PET-OMAD-S (machine-learned potential) run on LaAgOS (P4/nmm) finished: volume = 18.4 Å³/atom; vs measured: volume = 18.74 Å³/atom (diffraction)
r²SCAN run on SrAlGe (P-6m2) finished: volume = 25.5 Å³/atom
PBE run on Cs4BiNbBr12 (R-3m) finished: volume = 41.7 Å³/atom
SevenNet-l3i5 (machine-learned potential) run on Cd2HfTiO6 (R3) finished: volume = 12.3 Å³/atom
PBE run on In2AlGaMg2O8 (Pm) finished: volume = 11.8 Å³/atom
RPBE run on ordered Mg0.75Cd0.25O (P-43m) finished: volume = 14.0 Å³/atom
PBEsol run on Nb4SiGe2Sn3 (Imm2) finished: volume = 20.6 Å³/atom
PBEsol run on Ta2VC3 (I4/mmm) finished: volume = 10.4 Å³/atom